Compound	Space group	Functional	Remark	Highest zone-center phonon frequency [cm⁻¹]	experimental value
orthorhombic MgNaSeCl	Pmc21, no. 26	r²SCAN	without LO-TO splitting	316	-
monoclinic BiPO4	P21/m, no. 11	r²SCAN+D4	without LO-TO splitting	1070	BiPO4 (P21/c): highest zone-centre phonon = 1076 cm⁻¹ (FTIR of powder)
tetragonal BeP2O6	I41/a, no. 88	r²SCAN+rVV10	without LO-TO splitting	1389	-
tetragonal Re2SrO8	P4/nnc, no. 126	r²SCAN	without LO-TO splitting	1022	-
tetragonal AlLiO2	P4/nmm, no. 129	r²SCAN	without LO-TO splitting	939	-
monoclinic In2TeSeCl2	Cm, no. 8	r²SCAN+rVV10	without LO-TO splitting	299	-
triclinic Hg2BiPbF7	P1, no. 1	HSE	without LO-TO splitting	441	-
monoclinic NbLuO4	P2/c, no. 13	r²SCAN	without LO-TO splitting	807	-
orthorhombic LiSCN	Pnma, no. 62	r²SCAN+rVV10	without LO-TO splitting	2102	-
RbAlO2	Fd-3m	r²SCAN	without LO-TO splitting	953	-
trigonal Zr2Li3NaN4	P-3m1, no. 164	r²SCAN	without LO-TO splitting	662	-
marcasite-type FeSe2	Pnnm	r²SCAN	without LO-TO splitting	317	-
ferroelectric perovskite TiCdO3	Pna21, no. 33	r²SCAN	without LO-TO splitting	785	TiCdO3 (R-3): highest zone-centre phonon = 694 cm⁻¹ (powder, Raman spectroscopy)
Sr3CaSb2O	Immm	r²SCAN	without LO-TO splitting	342	-
cubic PdGeS	P213, no. 198	r²SCAN	without LO-TO splitting	336	-
KAgBr2	P4/mmm	r²SCAN	without LO-TO splitting	191	-
monoclinic Sb2S3	P21/m, no. 11	r²SCAN	without LO-TO splitting	339	-
monoclinic BaB2F8	C2/m, no. 12	r²SCAN+rVV10	without LO-TO splitting	1113	-
NaOH	Pmn21	r²SCAN	without LO-TO splitting	3743	-
half-Heusler IrTiAs	-	r²SCAN	without LO-TO splitting	257	-
tetragonal AlAgGeSe4	I-4, no. 82	r²SCAN	without LO-TO splitting	348	-
tetragonal TiSrN2	P4/nmm, no. 129	r²SCAN+rVV10	without LO-TO splitting	828	-
triclinic Sr3RuC4N4	P-1, no. 2	r²SCAN+rVV10	without LO-TO splitting	1909	-
tetragonal Ga2MgTe4	I-42m, no. 121	r²SCAN+rVV10	without LO-TO splitting	264	-